First-principles data

NaTaO3 (space group Cmcm), (100) surface, 10.8 Å film
functional: PBE
E$_{surf}$: 0.29 J/m²

ordered SnS$_{1.5}$Se$_{0.5}$ (space group Pmc2$_{1}$), free-standing 2D crystal, number of layers: 2
functional: PBE0@PBE
theoretical band gap: 2.26 eV

Hf$_{2}$CN (space group P$\bar{3}$m1), (10$\bar{1}$0) surface plane, 5.5 Å thick film
functional: PBE
remark: doubtful: it includes the strain energy of another functional's geometry
E$_{surf}$: 2.49 J/m²

cuprite (Cu$_{2}$O)
functional: SevenNet-l3i5 (machine-learned potential)
heat of formation: -0.42 eV atom⁻¹
expt.: formation enthalpy -168.6 kJ/mol (cubic)

CuPt (space group P4/mmm)
functional: MEAM (force field)
remark: doubtful: the cell and its end members may not have kept one structure
enthalpy of mixing ΔH$_{mix}$ with respect to pure Fm$\bar{3}$m platinum and Fm$\bar{3}$m copper: -173.0 meV per atom

Cd$_{6}$SSe$_{5}$ (space group R3), Cu$_{Cd}$ (site 1 of 4), substitution level 1/12
functional: PBEsol
remark: doubtful
M$_{tot}$ per cell: 0.481 μB
highest spin magnetic moment among all atomic sites: 0.142 μB

Ag$_{2}$O$_{3}$ (space group Fdd2), (010) surface plane, 6.4 Å thick film
functional: PBE
conduction band minimum below the vacuum level: 6.75 eV

LaRhSn (space group P$\bar{6}$2m)
functional: PBE
volume per atom: 23.6 Å3/atom

La$_{10}$Sn$_{6}$ICl (space group P$\bar{3}$1m)
functional: WC
remark: doubtful: it includes the strain energy of another functional's geometry
mixing energy relative to La$_{5}$Sn$_{3}$I and La$_{5}$Sn$_{3}$Cl in the P63/mcm structure: 3.447 meV per atom

GaSb, (10$\bar{1}$0)-oriented film, slab thickness of about 8 Å
functional: PBE0@PBE
conduction band minimum below the vacuum level: 3.42 eV

ordered PbS$_{0.75}$Se$_{0.25}$ (space group Pmmm)
functional: r2SCAN
bulk elastic modulus: 56 GPa

Cd$_{2}$P$_{3}$I (space group C2/c)
functional: PBE
volumetric mass density: 4.975 g/cm3
average distance from each atom to its closest neighbor: 2.488 Å
a: 8.379 Å
unit cell dimension b: 9.415 Å
lattice constant c: 7.630 Å
lattice parameter β (conventional cell): 99.52 °
expt.: a = 8.243, b = 9.334, c = 7.516 Å (on the paper's own axes)

Ta$_{2}$O$_{5}$ (space group Cmmm), (010) surface plane, 19.7 Å thick film
functional: PBE
ionization energy: 5.60 eV

BaMg$_{4}$Si$_{3}$ (space group P4/mmm), neutral V$_{Si}$ (8-fold site), 32-site supercell
functional: PBE
electronic density of states near the Fermi level (within about 0.4 eV): 0.263 states/eV per atom

CaBi$_{2}$ (space group Cmcm), (001) surface plane, 11.3 Å thick film
functional: PBEsol
E$_{surf}$: 0.65 J/m²

LiMgAg$_{2}$ (space group P4/mmm)
functional: PBE
electronic density of states near the Fermi level (within about 0.4 eV): 0.344 states/eV per atom
max. Γ phonon freq. (computed cell): 314.9 cm-1

Cs2Pb2Br3Cl3 (space group Fmmm)
functional: PBEsol
remark: doubtful: the cell and its end members may not have kept one structure
mixing energy relative to CsPbBr$_{3}$ and CsPbCl$_{3}$ in the Pm$\bar{3}$m structure: 1.962 meV per atom

wurtzite MgO, neutral Mg$_{i}$, 36-site supercell, μ_Mg at the Mg-rich limit
functional: PBEsol+D3
remark: doubtful: it includes the strain energy of another functional's geometry
formation energy E$_{f}$: 4.25 eV

Hf$_{4}$SSe$_{6}$Te (space group Pm)
functional: PBE+D3(BJ)
a: 6.447 Å
unit cell dimension b: 3.714 Å
lattice constant c: 12.31 Å

TaMoCuAl$_{5}$ (space group P4/mmm)
functional: PBEsol
a: 3.781 Å
lattice constant c: 8.347 Å

CoNiSi (space group Pnma)
functional: PBEsol
heat of formation: -0.55 eV atom⁻¹

TlSbPBr (space group R3m)
functional: PBE
electronic density of states near the Fermi level (within about 0.2 eV): 0.117 states/eV per atom

Hf$_{2}$ZrC$_{3}$ (space group P$\bar{3}$m1), (10$\bar{1}$0) surface plane, 5.7 Å thick film
functional: r2SCAN
electronic density of states near the Fermi level (within about 0.2 eV): 0.639 states/eV per atom

VCoNiSi$_{3}$ (space group R3m), neutral Si$_{Co}$ (next to 7 Si and 1 V), 36-atom simulation cell, with respect to the elemental phases
functional: LDA
remark: doubtful: it includes the strain energy of another functional's geometry
formation energy E$_{f}$: 2.27 eV

BaSrPd4As4 (space group C2/m), Sb substituting for As (site 1 of 2), 1 in 12
functional: PBE
energy of substitution: 0.03 eV

2H-WS2 (space group P63/mmc)
functional: LDA
theoretical widest DOS gap near the Fermi level E$_{F}$: 0.945 eV
theoretical energy gap between occupied and unoccupied states: 0.945 eV
expt.: band gap 1.4 eV (2H, bulk, indirect)

Ni$_{2}$Al$_{5}$ (space group R$\bar{3}$m), (11$\bar{2}$0) surface plane, 5.7 Å thick film
functional: r2SCAN
remark: doubtful: it includes the strain energy of another functional's geometry
E$_{surf}$: 1.46 J/m²

ordered Ga$_{0.75}$Al$_{0.25}$N (space group Cm)
functional: r2SCAN
a: 21.29 Å
unit cell dimension b: 3.167 Å
lattice constant c: 5.485 Å
volumetric mass density: 5.429 g/cm3
average distance from each atom to its closest neighbor: 1.921 Å
lattice parameter β (conventional cell): 104.9 °

Bi2Te3 (space group R-3m), sheet, 1 layer
functional: PBE+D3(BJ)
ionization energy: 5.36 eV
expt.: Bi2Te3 (R-3m): ionisation energy 5.3 eV (photoemission threshold)

CoPdSi$_{2}$ (space group P2$_{1}$), (100) surface plane, 9.2 Å thick film
functional: PBE
WF: 4.62 eV

NbS$_{2}$, neutral V$_{Nb}$ in a sheet, 36-site supercell
functional: r2SCAN
remark: doubtful
electronic density of states near the Fermi level (within about 0.4 eV): 0.592 states/eV per atom

ScInN2 (space group R-3m)
functional: PET-OMat-S (machine-learned potential)
volume per atom: 12.3 Å3/atom